EuRu2GaAs in I4mm, +1.5% biaxial strain in the (001) plane by DFT (PBE) → maximum local spin moment 6.482 Bohr magnetons, ΔE vs. the undeformed cell 3.733 meV/atom, mean in-plane stress σ_∥ (positive = tensile) 2.419 GPa
ordered WS0.5Se1.5 in P3m1, -1% uniaxial strain along [1-100] by DFT-LDA → calculated E_g^dir 1.386 eV
Nb4CrCN4 in R3m by r²SCAN+rVV10 → volume 10.5 Å³ per atom
ordered NbAs0.25P0.75 in C2, +0.8% biaxial strain in the (001) plane by SevenNet-0 (machine-learned potential) → ΔE vs. the undeformed cell 1.691 meV/atom, mean in-plane stress σ_∥ (positive = tensile) 2.019 GPa
Y2GeSiO7 in Cm, +1.5% biaxial strain in the (010) plane, other dimensions held by LAK → calculated E_g^dir 4.816 eV
ordered SnS1.75Te0.25 in R3m, +2% biaxial strain in the (0001) plane, other dimensions held by SevenNet-l3i5 (machine-learned potential) → ΔE vs. the undeformed cell 4.193 meV/atom, mean in-plane stress σ_∥ (positive = tensile) 1.243 GPa
InTe in C2/m by DFT-LDA → bulk modulus B_0 30 GPa [experiment: InTe (I4/mcm): bulk modulus 28.7 GPa (high-pressure diffraction)]
MgIrP2 in R3m by LAK → calculated E_gap 0.00 eV
AgInGa2 in C2/m by AM05 → density of states within about 0.2 eV of the Fermi energy 0.335 states/eV per atom, average electron speed at the Fermi level 12.74 10⁵ m/s
FeCo5Pt6 in Cmmm, +3% biaxial strain in the (001) plane, other dimensions held by DFT (PBE) → avg. NN distance r_NN 2.693 Å, smallest first-neighbour distance of platinum 2.693 Å, longest Pt–neighbour distance in the first coordination sphere 2.794 Å
YGa3N4 in Pc by GLLB-SC (remark: doubtful) → m_h* (harmonic average over directions) 0.651 m_e
CdZnS2 in P3m1, +2% biaxial strain in the (10-10) plane by vdW-DF-C09 → m_h* (harmonic average over directions) 0.446 m_e, ΔE vs. the undeformed cell 5.291 meV/atom, mean in-plane stress σ_∥ (positive = tensile) 1.903 GPa